First-principles data

Formula; Symmetry; Theory; Result; expt.
tetragonal AgGeTeSe; P4mm; r²SCAN+rVV10; "ħω_p 4.98 eV; RMS Fermi velocity 8.01 ×10⁵ m/s; resistivity–mean free path product (ρλ) 17.7 ×10⁻¹⁶ Ω m²; lowest Drude plasma frequency 0.75 eV; plasma frequency along the direction where it is highest 6.07 eV; product of bulk resistivity and mean free path (ρ0λ) along the optimal axis 11.9 ×10⁻¹⁶ Ω m²"; -
monoclinic zirconium manganese phosphide (ZrMnP); P21/m; r²SCAN; magnetic moment per atom 0.25 Bohr magnetons per atom; ZrMnP (Pnma): net moment 0.633 μB/atom (at 50 K, by magnetometry, on a single crystal)
AsTe2; C2/m; r²SCAN+rVV10; worst-axis resistivity scaling figure of merit ρ0 × λ 37.3 ×10⁻¹⁶ Ω m²; -
trigonal iron copper antimonide (FeCuSb2); P-3m1; r²SCAN; worst-axis resistivity scaling figure of merit ρ0 × λ 20.3 ×10⁻¹⁶ Ω m²; -
Ti2Rh2In3; R-3m; r²SCAN; worst-axis resistivity scaling figure of merit ρ0 × λ 31.7 ×10⁻¹⁶ Ω m²; -
triclinic C26H34Cl4NOPPd; P1; r²SCAN+rVV10; formation energy per atom -0.15 eV per atom; -
Zr3NiAu2Zn3; P-62m; r²SCAN; "C11 193 GPa; C12 101 GPa; C13 130 GPa; C33 145 GPa; C44 71.9 GPa"; -
Zr2Fe5B4; Fmmm; r²SCAN; "4d orbital population per Zr atom (occupied states) 3.0; occupied Zr 4d band center relative to the Fermi level -2.70 eV; 3d orbital population per Fe atom (occupied states) 6.8; occupied Fe 3d band center relative to the Fermi level -2.70 eV; 2p orbital population per B atom (occupied states) 2.7; occupied B 2p band center relative to the Fermi level -3.80 eV"; -